DFT results

MgRuAl (Amm2), at the lattice parameters of MgRuGa / HISS / density of states within about 0.2 eV of the Fermi level 0.261 states/eV per atom
Ti₃TaRu₃Co (P4mm) / DFT (LDA) (remark: doubtful; without LO-TO splitting) / highest zone-center phonon frequency 359 cm-1
Ti2Ta2Nb2C3 (C2/m), +1.5% biaxial strain in the (001) plane, other dimensions held / DFT-r2SCAN / density of states within about 0.2 eV of the Fermi level 0.487 states/eV per atom / energy relative to the unstrained cell 9.724 meV/atom / mean in-plane stress, positive in tension 7.442 GPa
Sr₂In₂Se₅ (Ima2) / mBEEF (remark: doubtful: it includes the strain energy of another functional's geometry) / formation energy -1.27 eV/atom
Tl₂TeO₄ (I4/mmm) / LMBJ / mean electron effective mass 1.08 m_e
Na₃Mn₂BiO₆ (C2), ε_biax = +1.5% in the (001) plane / DD-r2SCANH / calculated band gap 2.57 eV
wurtzite cadmium sulphide (P6₃mc) / GLLB-SC / calculated smallest direct gap 2.384 eV; vs experimental value: band gap = 2.58 eV (at 1.3 K)
Mg₄Sc₅Ni (P4/mmm), uniaxially strained by -1% along [001] / DFT (LDA) / volume 20.3 Å³/atom
C₂H₁₄F₄O₅TeZr (P-1) / r2SCAN+D3(BJ) (remark: doubtful: it includes the strain energy of another functional's geometry) / formation energy -1.33 eV/atom
Y3Sc3Ta2O14 (C2) / DFT-r2SCAN / mean distance from the Sc site to its first shell of neighbours 2.226 Å
RbSbV₂O₆ (I-42m), pressure: 9 GPa / DFT-r2SCAN / density of states within about 0.2 eV of the Fermi level 0.323 states/eV per atom / spin polarisation near the Fermi level 99.99 % / largest spin moment on one atom 1.076 μB
Ta₂Mn₃Al (Cmmm), ε_biax = +2.4% in the (001) plane / DFT-PBEsol / calculated band gap 0.00 eV
PbTi₂GeO₆ (Fm-3m), pressure: 8 GPa / DFT-r2SCAN (remark: doubtful) / mean electron effective mass 0.66 m_e
SrAl₂ZrO₆ (R32) / DFT-HSE06 / calculated band gap 5.05 eV
Mg₄IrPtAl₂ (P-6m2), pressure: 2 GPa / DFT-PBEsol / density of states within about 0.2 eV of the Fermi level 0.441 states/eV per atom
La₅Sn₂O₁₂ (C2/m) / EV93 / density of states within about 0.4 eV of the Fermi level 0.915 states/eV per atom
BaSrZr₂O₆ (Imm2), uniaxially strained by +1% along [100] / DFT-PBEsol (remark: doubtful) / hole mass (harmonic mean over directions) 2.444 m_e
Sr₂HfNiO₆ (P4/mmm), P4/mmm site ordering, fraction of unlike pairs = 33% / MGGAC / calculated band gap 0.00 eV
Pt9LiAg2 (P-3m1), +1.6% biaxial strain in the (0001) plane / DFT-PBEsol / volume 15.1 Å³/atom
Ru₃CoAgAl₄ (Fmm2) / SOGGA11 / calculated band gap 0.00 eV
MgCu₄P₂ (P4₂/mnm) / MACE-MPA-0 (machine-learned potential) / lowest optical phonon at the zone centre (negative if imaginary) 53.76 cm⁻¹
In2CN2O2 (P63/mmc) / MACE-MPA-0 (machine-learned potential) / lowest optical phonon at the zone centre (negative if imaginary) 23.69 cm⁻¹
ScB3N4 (Cm) / DFT-HSE06 / calculated smallest direct gap 1.405 eV / hole mass (harmonic mean over directions) 0.869 m_e
Ag2CdSiSe3Te (Cm) / DFT-HSE06 / mean electron effective mass 0.13 m_e